Simulation summary

## AgPd4W (Pmmm)
MACE-MPA-0 (machine-learned potential) results
formation energy: -0.06 eV per atom

## BaSrCaLaTe4 (P2/m)
r2SCAN results
formation energy: -1.94 eV per atom

## InAl4P4As (R3m)
HSE06 results
mass density: 3.195 g/cm^3
avg. NN distance rNN: 2.391 angstrom
lattice parameter along the a axis: 3.955 angstrom
unit cell dimension c: 48.52 angstrom
average distance from the In site to its 4 nearest neighbors: 2.501 angstrom

## EuSrTi2O6 (I-42m), at 4 GPa
rMS-RPBEl results
N(E) within ~0.2 eV of EF: 0.934 states/eV per atom
electron spin polarization in an energy window around EF: 91.56 %
maximum spin magnetic moment on a single atom: 6.472 μ_B

## In2Sr6O (Fm-3m), -1% uniaxial strain along [111]
MACE-MPA-0 (machine-learned potential) results
strain energy: 0.536 meV atom⁻¹
uniaxial stress (+ tensile, − compressive): -0.508 GPa

## Re5Ga (Cmmm)
WC results
N(E) within ~0.2 eV of EF: 0.954 states/eV per atom

## Ni2Pd2PtFe2 (C2/m)
PBEsol results
N(E) within ~0.2 eV of EF: 0.916 states/eV per atom
electron spin polarization in an energy window around EF: -69.86 %
maximum spin magnetic moment on a single atom: 2.962 μ_B

## Au3Rb2CsSb2 (R-3m)
HSE06 results
computed VBM–CBM gap: 1.68 eV

## BaP2O4H4 (Ccce), +1% uniaxial strain along [001]
HSE06+D3(BJ) results
computed VBM–CBM gap: 6.49 eV

## BiO2 (C2/c)
MACE-MPA-0 (machine-learned potential) results
volume per atom: 15.0 Å3/atom
lab value: volume = 13.98 Å³/atom (diffraction)

## AlCoPtMn (F-43m)
PBEsol results
N(E) within ~0.2 eV of EF: 0.229 states/eV per atom
⟨vF⟩: 7.070 10⁵ m/s
electron spin polarization in an energy window around EF: 84.82 %
polycrystalline shear modulus in the Voigt-Reuss-Hill approximation: 83.71 GPa
E_VRH: 220.9 GPa
second-order elastic constant C11: 264.6 GPa

## C10H8BCl2N2 (P-1), at 1 GPa
HSE06+D3 results
lattice parameter along the a axis: 6.766 angstrom
lattice parameter b: 8.519 angstrom
unit cell dimension c: 9.103 angstrom
mass density: 1.651 g/cm^3
avg. NN distance rNN: 1.217 angstrom
shortest bond length from N to its first coordination sphere: 1.347 angstrom
lab value: C10H8BCl2N2 (P-1): a = 6.899, b = 8.749, c = 9.278 Å (100 K, X-ray diffraction, on the paper's own axes)

## BaSiBr6 (Fm-3m)
PBEsol results
formation energy: -1.20 eV per atom

## C2P2O6Te2 (C2/c), at 6 GPa
HSE06+D3(BJ) results
volume per atom: 11.4 Å3/atom

## Ge3Se (Cmcm)
HISS results
volume per atom: 20.3 Å3/atom

## SnNiErLi (F-43m)
PET-OMat-S (machine-learned potential) results
remark: without LO-TO splitting
maximum zone-center phonon frequency (no LO-TO splitting): 364 1/cm

## AgCsC2 (P4_2/mmc)
PBEsol results
strong-absorption onset (α = 10 μm⁻¹): 2.892 eV
reflectivity at 589 nm: 13.21 %
optical constant n at 589 nm: 2.142
extinction coefficient k at 589 nm: 0.000
optical constant n at 193 nm: 1.710
extinction coefficient k at 193 nm: 0.613

## Y5Ge3 (P6_3/mcm), at 1.5 GPa
r2SCAN results
lattice parameter along the a axis: 8.448 angstrom
unit cell dimension c: 6.381 angstrom
mass density: 5.577 g/cm^3
avg. NN distance rNN: 2.940 angstrom
shortest bond length from Ge to its first coordination sphere: 2.903 angstrom
maximum distance from Ge to its first-shell neighbors: 3.666 angstrom
lab value: Y5Ge3 (hexagonal, P63/mcm) at ambient pressure: a = 8.47, c = 6.35 Å, density = 5.4 g/cm³

## C2H10N2OSe3W (P21/c), on the lattice of C2H10N2OS3W
LDA results
computed minimum direct band gap: 1.921 eV

## HgN6 (P2_1/c), +1.5% biaxial strain in the (100) plane, other dimensions held
HSE06+D3(BJ) results
computed minimum direct band gap: 3.745 eV

## C2H6ISb (Pbca)
rVV10 results
volume per atom: 14.5 Å3/atom

## FePd3 (P6_3/mmc)
EAM (force field) results
frequency of the lowest Γ-point optical mode (negative values denote imaginary frequencies): 72.46 1/cm

## ScCaRaPO6 (F-43m)
PBEsol results
conduction-band effective mass: 1.14 m_0

## PbZrO3 (Amm2), +0.75% uniaxial strain along [001]
HSE06 results
computed VBM–CBM gap: 3.70 eV

## Cu3Cd4 (I4/mmm)
r2SCAN results
compression modulus: 87 GPa

## Cu6CAs2 (P-31m), at 10 GPa
HSE06 results
N(E) within ~0.2 eV of EF: 0.086 states/eV per atom

## ZrS2 (P63/mmc)
r²SCAN+D3(BJ) results
volume per atom: 22.6 Å3/atom

## SnZrSe2Te2 (Cm), -3.6% biaxial strain in the (100) plane
rSCAN results
N(E) within ~0.2 eV of EF: 0.237 states/eV per atom

## SiCoGe (Pnma), -1% uniaxial strain along [010]
PBEsol results
N(E) within ~0.4 eV of EF: 0.577 states/eV per atom
strain energy: 0.694 meV atom⁻¹
uniaxial stress (+ tensile, − compressive): -1.535 GPa

## WNb2TaTe8 (Imm2)
LDA results
N(E) within ~0.4 eV of EF: 0.655 states/eV per atom

## Na2In2S3Te (C2)
HSE06 results
formation energy: -0.90 eV per atom

## Ni3Pd2PtMnFe (Pm)
PET-OMat-S (machine-learned potential) results
volume per atom: 13.3 Å3/atom